Computed values

## HBO₂ [#31]
hybrid DFT (HSE06) results
cell volume per atom: 6.6 Å³ per atom
measured: HBO2 (P21/c): volume 8.87 Å³/atom (diffraction)

## Hf2NbB4N [P63/mmc]
DFT (r2SCAN) results
cell volume per atom: 10.1 Å³ per atom

## CrSCl [#147]
r²SCAN+rVV10 results
cell volume per atom: 19.2 Å³ per atom

## LiMgMnTe3 [Cm]
DFT (r2SCAN) results
cell volume per atom: 31.6 Å³ per atom

## NiTaO4 [P21/c]
r²SCAN+U results
cell volume per atom: 10.8 Å³ per atom

## Cs₂LiAlF₆ [#225]
DFT (r2SCAN) results
cell volume per atom: 15.3 Å³ per atom

## PdZrS₂ [#156]
DFT (r2SCAN) results
cell volume per atom: 19.5 Å³ per atom

## Rb₂Ra₂V₃F₁₂ [#164]
r²SCAN+rVV10 results
cell volume per atom: 15.1 Å³ per atom

## LuBe₂ [#227]
DFT (r2SCAN) results
cell volume per atom: 14.1 Å³ per atom

## LuThPt [Cmcm]
DFT (r2SCAN) results
cell volume per atom: 25.3 Å³ per atom

## LaMgCu2 [Fm-3m]
DFT (r2SCAN) results
cell volume per atom: 20.3 Å³ per atom

## SrCr(BO₃)₂ [#148]
r²SCAN+rVV10 results
cell volume per atom: 10.8 Å³ per atom

## Mg₂AsN₃ [#9]
hybrid DFT (HSE06) results
cell volume per atom: 11.8 Å³ per atom

## La3Lu4Th4 [I4/mmm]
DFT (r2SCAN) results
cell volume per atom: 32.3 Å³ per atom

## LuCrO3 [Pnma]
DFT (r2SCAN) results
cell volume per atom: 10.6 Å³ per atom

## TmPd3H [P63/mmc]
DFT (r2SCAN) results
cell volume per atom: 14.2 Å³ per atom

## KCaScF₆ [#74], spin polarisation off
DFT (r2SCAN) results
cell volume per atom: 19.6 Å³ per atom

## BaCu6SiP [P4mm]
r²SCAN+rVV10 results
cell volume per atom: 16.1 Å³ per atom

## NiRh₂ [#71]
DFT (r2SCAN) results
cell volume per atom: 12.8 Å³ per atom

## Ba₂IF₃ [#164]
r²SCAN+rVV10 results
cell volume per atom: 23.2 Å³ per atom

## Ti₅Sn₂Si [#140]
DFT (PBE) results
cell volume per atom: 17.6 Å³ per atom

## V₂Be₂CN₂ [#166]
r²SCAN+rVV10 results
cell volume per atom: 7.8 Å³ per atom

## YCo₃ [#63]
DFT (r2SCAN) results
cell volume per atom: 15.8 Å³ per atom
measured: YCo3 (R-3m): volume 14.77 Å³/atom (diffraction)

## La₂CuCoO₆ [#148]
r²SCAN+rVV10 results
cell volume per atom: 11.3 Å³ per atom

## CaCoGaSi [#63]
DFT (r2SCAN) results
cell volume per atom: 17.2 Å³ per atom

## LiSmS₂ [#166]
DFT (r2SCAN) results
cell volume per atom: 21.5 Å³ per atom

## NaCuC₂O₄ [#2]
hybrid DFT (HSE06) results
cell volume per atom: 15.0 Å³ per atom

## Co₅Pd [#155]
DFT (r2SCAN) results
cell volume per atom: 11.5 Å³ per atom

## EuNi₂As₂ [#139]
DFT (r2SCAN) results
cell volume per atom: 16.9 Å³ per atom

## ZnMnFe₂O₆ [#146]
DFT (PBE) results
cell volume per atom: 10.0 Å³ per atom

## TlAlF4 [Cmc21]
DFT (r2SCAN) results
cell volume per atom: 15.1 Å³ per atom
measured: TlAlF4 (P4/mmm): volume 14.23 Å³/atom (diffraction)

## NaFe2O3 [P21/m]
r²SCAN+U results
cell volume per atom: 10.6 Å³ per atom
measured: NaFe2O3 (P-3m1): volume 10.42 Å³/atom (diffraction)